| formula | symmetry | case | experiment | functional | remark | result |
|---|---|---|---|---|---|---|
| C | - | P substituting for C in a sheet, 1 in 32 | - | HSE06 | doubtful | computed widest band gap in the vicinity of the Fermi level 0.779 eV |
| SiGe$_3$S$_8$ | C2 | neutral S vacancy (site 2 of 4), simulation box of 24 atoms | - | r2SCAN+rVV10 | - | computed widest band gap in the vicinity of the Fermi level 1.801 eV; computed HOMO-LUMO gap 1.801 eV |
| Ga$_3$AlPAs$_3$ | Pm | - | - | PBEsol | - | computed widest band gap in the vicinity of the Fermi level 1.008 eV; computed HOMO-LUMO gap 1.008 eV |
| HfS$_2$ (hafnium disulfide) | - | I dopant on a S site in a sheet, 1-in-24 replacement | - | LDA | - | computed widest band gap in the vicinity of the Fermi level 1.149 eV; computed HOMO-LUMO gap 0.000 eV |
| InGa$_2$AlO$_6$ | R3 | - | - | HSE06@PBE | - | computed widest band gap in the vicinity of the Fermi level 3.979 eV; computed HOMO-LUMO gap 3.979 eV |
| HfZrO$_4$ (HZO) | I4$_1$/a | Y dopant on a Zr site, 1-in-4 replacement | - | WC | - | computed widest band gap in the vicinity of the Fermi level 4.201 eV; computed HOMO-LUMO gap 0.000 eV |
| BiSb3Se3Te3 | Cm | - | - | HSE06@PBE | - | computed widest band gap in the vicinity of the Fermi level 0.351 eV; computed HOMO-LUMO gap 0.351 eV |
| Y$_3$ScO$_6$ | R3 | - | - | HSE06 | - | computed widest band gap in the vicinity of the Fermi level 6.214 eV; computed HOMO-LUMO gap 6.214 eV |
| CdHgZnS3 | P3m1 | In substituting for Zn, under +2% of biaxial strain in the (0001) plane (on the ordered crystal's own axes), 1 in 4 | - | optB88-vdW | - | computed widest band gap in the vicinity of the Fermi level 0.248 eV; computed HOMO-LUMO gap 0.000 eV |
| HfSn$_2$S$_5$Se | P3m1 | - | - | HSE06@PBE | - | computed widest band gap in the vicinity of the Fermi level 1.548 eV; computed HOMO-LUMO gap 1.548 eV |
| InSbSe$_3$ | - | ultrathin sheet | - | HSE06 | - | computed widest band gap in the vicinity of the Fermi level 1.200 eV; computed HOMO-LUMO gap 1.200 eV |
| BiSb3Te6 | P1 | Cl substituting for Te (site 3 of 6), 1 in 18 | undoped BiSb3Te6 (alloy, R-3m): band gap = 0.17 eV (FTIR absorption edge) | r2SCAN+rVV10 | - | computed widest band gap in the vicinity of the Fermi level 0.242 eV; computed HOMO-LUMO gap 0.000 eV |